Calculated properties

hybrid DFT (HSE06) run on tetragonal CuAlSiTe4 (I-4), -2% biaxial strain in the (001) plane finished: lattice constant a = 5.976 Å, lattice constant c = 11.44 Å, density = 5.113 g/cm³, mean distance to the nearest neighbour = 2.549 Å, shortest distance from Si to its first shell of neighbours = 2.526 Å, longest distance from Si to its first shell of neighbours = 2.526 Å [experimental value: unstrained CuAlSiTe4 (tetragonal): density = 4.86 g/cm³ (calculated from X-ray cell)]
DFT (PBEsol) run on tetragonal RaMn2Bi2 (I4/mmm) (remark: not the ground state) finished: lattice constant a = 4.615 Å, lattice constant c = 13.37 Å, density = 8.793 g/cm³, mean distance to the nearest neighbour = 2.964 Å
hybrid DFT (HSE06) run on orthorhombic HfSiO4 (Cmmm), +2.4% biaxial strain in the (010) plane finished: lattice constant a = 6.447 Å, lattice constant b = 6.469 Å, lattice constant c = 3.016 Å, density = 7.144 g/cm³, mean distance to the nearest neighbour = 1.881 Å, shortest distance from Hf to its first shell of neighbours = 2.069 Å [experimental value: unstrained HfSiO4 (tetragonal, I41/amd): density = 7 g/cm³ (298 K)]
DFT (r2SCAN) run on La2Ir4GeSi3 (P-4m2), -2.4% biaxial strain in the (001) plane finished: lattice constant a = 4.127 Å, lattice constant c = 10.24 Å, density = 11.46 g/cm³, mean distance to the nearest neighbour = 2.587 Å, shortest distance from Si to its first shell of neighbours = 2.430 Å, longest distance from Si to its first shell of neighbours = 2.479 Å
DFT (PBEsol) run on rhombohedral BiFeO3 (R3c) (remark: not the ground state) finished: lattice constant a = 5.460 Å, lattice constant c = 13.38 Å, density = 9.021 g/cm³, mean distance to the nearest neighbour = 2.030 Å [experimental value: a = 5.579, c = 13.869 Å (298 K, diffraction), density = 8.38 g/cm³ (bulk)]
DFT (PBEsol) run on tetragonal MnAl (P4/mmm), -1.5% uniaxial strain along [001] finished: lattice constant a = 2.741 Å, lattice constant c = 3.386 Å, density = 5.349 g/cm³, mean distance to the nearest neighbour = 2.573 Å, shortest distance from Mn to its first shell of neighbours = 2.573 Å, longest distance from Mn to its first shell of neighbours = 2.741 Å [experimental value: unstrained MnAl (τ (L1_0), P4/mmm): density = 5.2 g/cm³; unstrained MnAl (τ, tetragonally distorted CsCl type, P4/mmm): a = 2.77, c = 3.54 Å]
r2SCAN+D3(BJ) run on monoclinic TiMo2S6 (Cm), -2% biaxial strain in the (100) plane finished: lattice constant a = 12.23 Å, lattice constant b = 3.150 Å, lattice constant c = 9.376 Å, density = 4.517 g/cm³, mean distance to the nearest neighbour = 2.386 Å, shortest distance from Mo to its first shell of neighbours = 2.376 Å
DFT (r2SCAN) run on orthorhombic MoP2 (Cmc21), at 9 GPa finished: lattice constant a = 3.109 Å, lattice constant b = 11.07 Å, lattice constant c = 4.918 Å, density = 6.198 g/cm³, mean distance to the nearest neighbour = 2.241 Å, shortest distance from Mo to its first shell of neighbours = 2.453 Å [experimental value: MoP2 (Cmc21): a = 3.145, b = 11.184, c = 4.984 Å (X-ray powder diffraction, on the paper's own axes)]
DFT (PBEsol) run on tetragonal Mn3Fe3Pt2Ni2 (P4mm), at 6 GPa finished: lattice constant a = 2.687 Å, lattice constant c = 16.45 Å, density = 11.75 g/cm³, mean distance to the nearest neighbour = 2.464 Å, shortest distance from Pt to its first shell of neighbours = 2.610 Å, longest distance from Pt to its first shell of neighbours = 2.687 Å
HSE06+D3 run on orthorhombic C4H16Cl6N2Pt (Immm), at 2 GPa finished: lattice constant a = 6.795 Å, lattice constant b = 10.20 Å, lattice constant c = 9.656 Å, density = 2.481 g/cm³, mean distance to the nearest neighbour = 1.369 Å, shortest distance from C to its first shell of neighbours = 1.084 Å
DFT (r2SCAN) run on Ga4Al2As3Bi3 (P3m1) finished: lattice constant a = 4.248 Å, lattice constant c = 20.91 Å, density = 6.018 g/cm³, mean distance to the nearest neighbour = 2.546 Å, shortest distance from Bi to its first shell of neighbours = 2.667 Å, longest distance from Bi to its first shell of neighbours = 2.746 Å
DFT (r2SCAN) run on orthorhombic Hg2Cd3Se4Te (Imm2), -1% biaxial strain in the (100) plane finished: lattice constant a = 4.471 Å, lattice constant b = 4.384 Å, lattice constant c = 30.69 Å, density = 6.524 g/cm³, mean distance to the nearest neighbour = 2.677 Å, shortest distance from Cd to its first shell of neighbours = 2.652 Å